{"compound": "rhombohedral Mg2HgZn2Te5", "space_group": "R3m", "system": "+2.25% shear strain between [0001] and [11-20]", "method": "DD-r2SCANH", "calculated lowest direct bandgap [eV]": 1.741}
{"compound": "tetragonal ordered Mg0.75Zn0.25Se", "space_group": "I-42m", "method": "HSE06 hybrid DFT", "calculated band gap [eV]": 3.3}
{"compound": "cubic Ti2CoAl", "space_group": "F-43m", "method": "DFT (PBEsol)", "calculated band gap [eV]": 0.0}
{"compound": "monoclinic CaZn2PBr3", "space_group": "Pm", "method": "r2SCAN meta-GGA", "average Ca-site bond length (4 nearest neighbors) [Å]": 2.779}
{"compound": "In2PbBr2I2", "space_group": "C2/m", "method": "SevenNet-l3i5 (machine-learned potential)", "modulus of rigidity (Hill average) [GPa]": 3.64, "Young's modulus E in the Hill approximation [GPa]": 9.74, "Voigt-Reuss-Hill Poisson ratio ν_VRH": 0.338, "longitudinal sound velocity vl (polycrystalline) [km/s]": 1.751, "polycrystalline shear wave velocity [km/s]": 0.866, "θD from the mean sound velocity [K]": 83.54}
{"compound": "CdZnAl2In2O8", "space_group": "Cm", "method": "HSE06 hybrid DFT", "calculated band gap [eV]": 3.0}
{"compound": "tetragonal Rh2ZnGe", "space_group": "P4/mmm", "method": "HSE06 hybrid DFT", "lowest Γ-point phonon frequency excluding acoustic modes (imaginary reported as negative) [cm⁻¹]": 91.35}
{"compound": "monoclinic VW2", "space_group": "C2/m", "method": "HSE06 hybrid DFT", "volume [Å³/atom]": 15}
{"compound": "tetragonal MgCdHgSe3", "space_group": "P-4m2", "method": "PET-OMAD-S (machine-learned potential)", "formation energy [eV atom⁻¹]": -0.7}
{"compound": "hexagonal Ca2PtAuP2", "space_group": "P-6m2", "method": "r2SCAN meta-GGA", "a-axis length [Å]": 4.130, "c [Å]": 8.285, "density ρ [g/cm^3]": 7.247, "mean nearest-neighbor separation [Å]": 2.628, "shortest Pt–neighbor distance in the first coordination shell [Å]": 2.385, "longest Pt bond length in the first coordination shell [Å]": 2.385}
{"compound": "hexagonal RbZnAs", "space_group": "P63/mmc", "method": "DFT (PBEsol)", "remark": "without LO-TO splitting", "highest-frequency Γ mode without LO–TO splitting [cm⁻¹]": 238}
{"compound": "tetragonal CuMnAs", "space_group": "P4/nmm", "method": "WC", "remark": "not the ground state", "electronic density of states near the Fermi level (within about 0.2 eV) [states/eV per atom]": 0.648, "spin polarisation in the vicinity of the Fermi level [%]": -10.56, "highest spin magnetic moment among all atomic sites [μ_B]": 2.695, "experiment": "CuMnAs (tetragonal Cu2Sb type, P4/nmm): ordered moment = 3.6 μB (film, for Mn, 300 K, neutron diffraction)"}
{"compound": "tetragonal MgCaRh2Ge2", "space_group": "P4mm", "method": "DFT (PBEsol)", "ρ(300 K) [μΩ-cm]": 38}
{"compound": "monoclinic Li2CdSiSe3Te", "space_group": "Cm", "method": "DFT (PBEsol)", "reciprocal of the direction-averaged inverse hole effective mass [mₑ]": 0.906, "modulus of rigidity (Hill average) [GPa]": 13.68, "Young's modulus E in the Hill approximation [GPa]": 36.35, "highest Γ-point phonon frequency of the simulation cell [cm⁻¹]": 425.8, "Voigt-Reuss-Hill Poisson ratio ν_VRH": 0.329, "longitudinal sound velocity vl (polycrystalline) [km/s]": 3.516}
{"compound": "tetragonal VMo2W3", "space_group": "P4/mmm", "method": "HSE06 hybrid DFT", "volume [Å³/atom]": 15}
{"compound": "tetragonal K2CaCdBi2", "space_group": "P-4m2", "method": "DFT-LDA", "volume [Å³/atom]": 34}
{"compound": "monoclinic Cu5Au", "space_group": "C2/m", "method": "r2SCAN meta-GGA", "calculated band gap [eV]": 0.0}
{"compound": "rhombohedral RbCrF6", "space_group": "R-3", "system": "-3.6% biaxial strain in the (0001) plane, other dimensions held", "method": "DFT (PBEsol)", "net magnetization [μB per atom]": 0.1}
{"compound": "monoclinic Pb4AtI7", "space_group": "Cm", "method": "HSE06 hybrid DFT", "calculated band gap [eV]": 2.8}
{"compound": "orthorhombic CsBeCl3", "space_group": "Cmc21", "method": "EV93", "direction-averaged optical dielectric constant": 2.457, "zero-frequency electronic refractive index (directional average)": 1.567}
{"compound": "LuY4", "space_group": "I4/m", "system": "on the lattice of LaY4", "method": "r2SCAN meta-GGA", "ρ(300 K) [μΩ-cm]": 79}
{"compound": "Sc3RhNi2", "space_group": "P4/mmm", "method": "vdW-DF2", "C33 [GPa]": 158.3, "C44 [GPa]": 41.25, "Voigt-Reuss-Hill Poisson ratio ν_VRH": 0.329, "longitudinal sound velocity vl (polycrystalline) [km/s]": 5.281, "polycrystalline shear wave velocity [km/s]": 2.668, "θD from the mean sound velocity [K]": 345.5}
{"compound": "tetragonal ordered Cd0.8Zn0.2Se", "space_group": "I-4m2", "method": "N12", "volume [Å³/atom]": 27}
{"compound": "orthorhombic Cd2Zn3S2Se3", "space_group": "Imm2", "system": "+1.5% biaxial strain in the (001) plane", "method": "r2SCAN+D4", "volume [Å³/atom]": 24}